Calculated properties

PET-OMat-S (machine-learned potential) predicts that GaGeP [P3m1] (remark: without LO-TO splitting) has a highest phonon wavenumber at q = 0 (without LO–TO splitting) of 354 1/cm.
MACE-MPA-0 (machine-learned potential) gives BeHg3TeS3 [R3m] (-2.4% uniaxial strain along [1-100], other dimensions held) (remark: without LO-TO splitting) a highest phonon wavenumber at q = 0 (without LO–TO splitting) of 458 1/cm.
r²SCAN+D3(BJ) predicts that 1T-HfS2 (remark: without LO-TO splitting) has a highest phonon wavenumber at q = 0 (without LO–TO splitting) of 339 1/cm. Experiment gives it a highest zone-centre phonon of 336 cm⁻¹ (single crystal, Raman scattering).
r2SCAN meta-GGA gives LaInSe2 [R-3m] (remark: without LO-TO splitting) a highest phonon wavenumber at q = 0 (without LO–TO splitting) of 154 1/cm.
DFT (PBEsol) gives BaPbHgO2Br2 [Cm] (remark: without LO-TO splitting) a highest phonon wavenumber at q = 0 (without LO–TO splitting) of 560 1/cm.
r2SCAN meta-GGA gives KTlI2 [R3m] (on the lattice of RbTlI2) (remark: without LO-TO splitting) a highest phonon wavenumber at q = 0 (without LO–TO splitting) of 98 1/cm.
r2SCAN meta-GGA predicts that InGaAl2O6 [R-3] (-0.5% uniaxial strain along [0001]) (remark: without LO-TO splitting) has a highest phonon wavenumber at q = 0 (without LO–TO splitting) of 715 1/cm.
GAM gives In4N2PSb [P3m1] (remark: without LO-TO splitting) a highest phonon wavenumber at q = 0 (without LO–TO splitting) of 468 1/cm.
r2SCAN meta-GGA gives LiNi2P2 [I4/mmm] (+4.5% biaxial strain in the (001) plane) (remark: without LO-TO splitting) a highest phonon wavenumber at q = 0 (without LO–TO splitting) of 441 1/cm.
r2SCAN meta-GGA gives SnHfO3 [P21/m] (remark: without LO-TO splitting) a highest phonon wavenumber at q = 0 (without LO–TO splitting) of 675 1/cm.
SevenNet-l3i5 (machine-learned potential) predicts that SrAgO2 [P4/mmm] (+1.6% uniaxial strain along [001], other dimensions held) (remark: without LO-TO splitting) has a highest phonon wavenumber at q = 0 (without LO–TO splitting) of 529 1/cm.
r2SCAN meta-GGA gives AuAlS2 [P2/c] (+2.25% uniaxial strain along [001]) (remark: without LO-TO splitting) a highest phonon wavenumber at q = 0 (without LO–TO splitting) of 432 1/cm.
PET-OMat-S (machine-learned potential) predicts that Ta5Fe [P4/mmm] (+2.4% biaxial strain in the (100) plane) (remark: without LO-TO splitting) has a highest phonon wavenumber at q = 0 (without LO–TO splitting) of 210 1/cm.
PET-OMAD-S (machine-learned potential) gives CaIrSn [P4/nmm] (at 3 GPa) (remark: without LO-TO splitting) a highest phonon wavenumber at q = 0 (without LO–TO splitting) of 220 1/cm.
r2SCAN meta-GGA gives Mg2Cd2SSe2Te [Amm2] (remark: without LO-TO splitting) a highest phonon wavenumber at q = 0 (without LO–TO splitting) of 313 1/cm.
AM05 gives TiAu4 [I4/m] (+2.4% biaxial strain in the (110) plane) (remark: without LO-TO splitting) a highest phonon wavenumber at q = 0 (without LO–TO splitting) of 204 1/cm.
HISS gives RbBa2O6At [R-3] (remark: without LO-TO splitting) a highest phonon wavenumber at q = 0 (without LO–TO splitting) of 704 1/cm.
DFT (PBEsol) predicts that Sc2ZnO4 [R3m] (remark: without LO-TO splitting) has a highest phonon wavenumber at q = 0 (without LO–TO splitting) of 660 1/cm.
DFT (PBEsol) gives Ta2Ti2GeSi [P4mm] (on the lattice of Zr2Ti2GeSi) (remark: without LO-TO splitting) a highest phonon wavenumber at q = 0 (without LO–TO splitting) of 362 1/cm.
DFT (PBEsol) gives SiC [Pnnm] (at 9 GPa) (remark: without LO-TO splitting) a highest phonon wavenumber at q = 0 (without LO–TO splitting) of 997 1/cm. In experiments on SiC (3C (zinc blende), F-43m) at ambient pressure, the highest zone-centre phonon is 797.5 cm⁻¹ (292 K, FTIR reflectance).
r²SCAN+rVV10 predicts that Ge3BiGaTe6 [R3m] (remark: without LO-TO splitting) has a highest phonon wavenumber at q = 0 (without LO–TO splitting) of 195 1/cm.
DFT (PBEsol) predicts that Ti2CoAl3 [R-3m] (on the lattice of Ti2AgAl3) (remark: without LO-TO splitting) has a highest phonon wavenumber at q = 0 (without LO–TO splitting) of 490 1/cm.
MACE-MPA-0 (machine-learned potential) gives MgPbZnSe3 [P3m1] (on the lattice of MgHgZnSe3) (remark: without LO-TO splitting) a highest phonon wavenumber at q = 0 (without LO–TO splitting) of 296 1/cm.
rVV10 gives VWS2Te2 [P-6m2] (remark: without LO-TO splitting) a highest phonon wavenumber at q = 0 (without LO–TO splitting) of 346 1/cm.
HISS predicts that Ni3Al2Bi [P-6m2] (remark: without LO-TO splitting) has a highest phonon wavenumber at q = 0 (without LO–TO splitting) of 325 1/cm.
PET-OMat-S (machine-learned potential) gives Pt5In [P-62m] (remark: without LO-TO splitting) a highest phonon wavenumber at q = 0 (without LO–TO splitting) of 173 1/cm.
rVV10 predicts that orthorhombic CuGeO3 [Pmma] (-0.5% uniaxial strain along [010]) (remark: not the ground state; without LO-TO splitting) has a highest phonon wavenumber at q = 0 (without LO–TO splitting) of 784 1/cm. In experiments on unstrained CuGeO3 (orthorhombic, non-dimerized, Pmma), the highest zone-centre phonon is 890.9 cm⁻¹ (single crystal, inelastic neutron scattering).
SG4 gives NaIrTe2 [P-3m1] (remark: without LO-TO splitting) a highest phonon wavenumber at q = 0 (without LO–TO splitting) of 189 1/cm.
DFT (PBEsol) predicts that ScGe [Cmcm] (-0.8% biaxial strain in the (001) plane) (remark: without LO-TO splitting) has a highest phonon wavenumber at q = 0 (without LO–TO splitting) of 273 1/cm.
HISS predicts that Cu3Au-type Mn3Ge (remark: doubtful; without LO-TO splitting) has a highest phonon wavenumber at q = 0 (without LO–TO splitting) of 224 1/cm.
rVV10 predicts that Hf3MoSe5Te3 [P3m1] (remark: without LO-TO splitting) has a highest phonon wavenumber at q = 0 (without LO–TO splitting) of 227 1/cm.
r2SCAN meta-GGA predicts that rock-salt ScN [Fm-3m] (+1.5% biaxial strain in the (110) plane) (remark: without LO-TO splitting) has a highest phonon wavenumber at q = 0 (without LO–TO splitting) of 292 1/cm. When ScN (Fm-3m) is measured, the highest zone-centre phonon is 340.7 cm⁻¹ (film, spectroscopic ellipsometry).